First-principles data

We ran optB86b-vdW on SiSSe in Ima2 (remark: doubtful: it relaxed to a cell whose proportions differ from the given one's by over 8%) and found that its volume is 26.1 Å³/atom. We ran PET-MAD-S 1.6 (machine-learned potential) on Mg2LaZnP3 in P63/mmc (remark: without LO-TO splitting) and found that its highest zone-center phonon frequency is 396 cm-1. We ran HSE06 on cubic V3MgN in Pm-3m, #221 (remark: doubtful: it includes the strain energy of another functional's geometry) and found that its formation energy is -0.33 eV/atom. We ran AM05 on hcp Ti (-0.5% uniaxial strain along [11-20]) and found that its volume is 16.6 Å³/atom. Experiment gives unstrained Ti (P63/mmc) a volume of 17.66 Å³/atom (diffraction). We ran r2SCAN on cubic GaRh2Mn in Fm-3m, #225 (+0.75% uniaxial strain along [001]) and found that its volume is 13.7 Å³/atom. We ran PBEsol on Lu4CS3 in I4/mmm (on the lattice of Sc4CS3) and found that its density of states within about 0.2 eV of the Fermi level is 0.245 states/eV per atom. We ran rVV10 on monoclinic AlInTe3 in C2/m, #12 and found that its lowest optical phonon at the zone centre (negative if imaginary) is 26.92 cm⁻¹. When monoclinic Pb2VBr6 in C2/m, #12 is calculated with HSE06, the largest spin moment on one atom is 2.675 μB. We ran r2SCAN on CrB in Cmcm (+1.2% shear strain between [100] and [010]) and found that its density of states within about 0.2 eV of the Fermi level is 0.605 states/eV per atom, its mean Fermi velocity is 3.620 10⁵ m/s, its energy relative to the unstrained cell is 0.889 meV/atom and its shear stress is 2.876 GPa. When triclinic As2TeSeCl2 in P-1, #2 is calculated with r2SCAN+D3(BJ) (remark: doubtful), the mean electronic relative permittivity is 8.443 and the long-wavelength refractive index (mean over directions) is 2.906. We ran r2SCAN+D3(BJ) on tetragonal SnZn2SiN4 in I-4, #82 (+1% biaxial strain in the (001) plane) and found that its calculated band gap is 1.84 eV. When tetragonal Mg2GeSiN4 in I-4, #82 is calculated with MACE-MPA-0+D3(BJ) (machine-learned potential), the shear modulus (Hill average) is 90.85 GPa, the Young's modulus (Hill average) is 230.4 GPa, the elastic constant C11 is 256.0 GPa, the elastic constant C12 is 112.5 GPa, the elastic constant C13 is 142.6 GPa and the elastic constant C33 is 189.8 GPa. We ran r2SCAN on triclinic Al2Ga2S2TeSe3 in P1, #1 and found that its mean electron effective mass is 0.29 m_e. We ran r2SCAN+rVV10 on tetragonal Al5CoZr in P4/mmm, #123 and found that its density of states within about 0.2 eV of the Fermi level is 0.299 states/eV per atom. When trigonal Al6N5P in P31m, #157 is calculated with LAK, the formation energy is -1.32 eV/atom. When tetragonal CdBe4Te5 in I-4m2, #119 is calculated with HISS, the calculated smallest direct gap is 2.730 eV, the hole mass (harmonic mean over directions) is 0.336 m_e, the shear modulus (Hill average) is 35.44 GPa, the Young's modulus (Hill average) is 88.40 GPa, the elastic constant C11 is 110.4 GPa and the elastic constant C12 is 20.44 GPa.